Computed values

compound & symmetry & case & lab value & theory & remark & highest Γ-point phonon frequency [1/cm] \\
\hline
Al$_5$Co$_4$Nb & P4/mmm, tetragonal & - & - & HSE & without LO-TO splitting & 447 \\
BCo & Pnma, orthorhombic & - & - & r²SCAN & without LO-TO splitting & 735 \\
Al$_2$GaGeLa$_2$ & P-6m2, hexagonal & +1% biaxial strain in the (0001) plane, other dimensions held & - & SevenNet-0 (machine-learned potential) & without LO-TO splitting & 285 \\
NaAlZrO4 & I-4 & - & - & MACE-MPA-0 (machine-learned potential) & without LO-TO splitting & 793 \\
NbPt & P4/nmm & - & - & GGA-PBEsol & without LO-TO splitting & 251 \\
BaMg$_2$N$_2$ & P-3m1, trigonal & at 12 GPa & - & GGA-PBEsol & without LO-TO splitting & 527 \\
MnNi$_5$ & Cmmm, orthorhombic & - & - & r²SCAN & without LO-TO splitting & 289 \\
H$_2$NNa & P-42$_1$m, tetragonal & - & H2NNa (Fddd): highest zone-centre phonon = 3258 cm⁻¹ (powder, 295 K, Raman spectroscopy) & DFT-LDA & without LO-TO splitting & 3182 \\
PSbZn & P3m1, trigonal & - & - & r2SCAN+rVV10 & without LO-TO splitting & 213 \\
AlTe & Fm-3m, cubic & +0.75% uniaxial strain along [001] & - & vdW-DF-C09 & without LO-TO splitting & 150 \\
Ag$_3$Bi$_2$K$_3$ & R-3m, rhombohedral & - & - & DFT-LDA & without LO-TO splitting & 199 \\
Ti3TaIn2 & P4/mmm & at 7.5 GPa & - & HSE & without LO-TO splitting & 274 \\
AgAuIn$_4$ & P4/mmm, tetragonal & - & - & SevenNet-l3i5 (machine-learned potential) & without LO-TO splitting & 119 \\
HfSn4S6Se4 & P3m1 & -0.75% biaxial strain in the (0001) plane & - & rVV10 & without LO-TO splitting & 326 \\
RbCdP & P63/mmc & - & - & PET-OMAD-S (machine-learned potential) & without LO-TO splitting & 267 \\
chalcopyrite CuTe$_2$Tl & - & -1.5% biaxial strain in the (001) plane & - & DFT-LDA & without LO-TO splitting & 199 \\